DFT results

With PBE0, we obtain for AlB2-type VB2 in P6/mmm a volume of 7.6 Å³/atom. When it is measured, the volume is 7.93 Å³/atom (295 K, diffraction).
With rev-vdW-DF2, we obtain for Bi12TiO20 in I23 a lattice constant a of 10.216 Å. Measurements on it find a = 10.174 Å (sillenite, single crystal).
With BEEF-vdW, we obtain for cubic CdF2 an elastic constant C33 of 155 GPa, an elastic constant C44 of 15.2 GPa and an elastic constant C66 of 15.2 GPa. Measurements on CdF2 (Fm-3m) find a C44 of 22 GPa (fluorite, single crystal, 295 K).
With HSEsol, we obtain for perovskite CoKF3 in Pm-3m a calculated band gap of 4.80 eV.
Calculations on NiPS3 in C2/m with vdW-DF3-opt2 (remark: in its own antiferromagnetic order) yield a net moment of 0.00 μB/atom.
Calculations on wolframite-type WNiO4 with rVV10 yield a volume of 11.0 Å³/atom. In the lab, it shows a volume of 10.65 Å³/atom (diffraction).
Calculations on PbB4O7 in Pmn2_1 with vdW-DF3-opt2 yield a volume of 8.6 Å³/atom. When it is measured, the volume is 8.58 Å³/atom (293 K, diffraction).
Calculations on rock-salt BaSe (geometry from r2SCAN plus rVV10 nonlocal correlation) with PBE0 yield a calculated band gap of 3.48 eV. In experiments on it, the band gap is 3.58 eV.
Calculations on NaCl-type RbI with B3LYP yield a lattice constant a of 7.574 Å. Experimentally, it has a = 7.34 Å (298 K).
With DFT (LDA), we obtain for NaLiHSiB3O8 in P21/c a lattice constant a of 6.640 Å, a lattice constant b of 13.655 Å, a lattice constant c of 7.555 Å and a cell angle β of 124.28 degrees.
Calculations on TaMn2 in P63/mmc with revPBE+D3 yield a lattice constant a of 4.759 Å and a lattice constant c of 7.838 Å. Measurements on TaMn2 (P63/mmc) find a = 4.864, c = 7.943 Å (C14).
Calculations on antifluorite Li2Te with rev-vdW-DF2 yield a lattice constant a of 6.490 Å. When Li2Te (Fm-3m) is measured, a = 6.5 Å (fluorite, X-ray diffraction).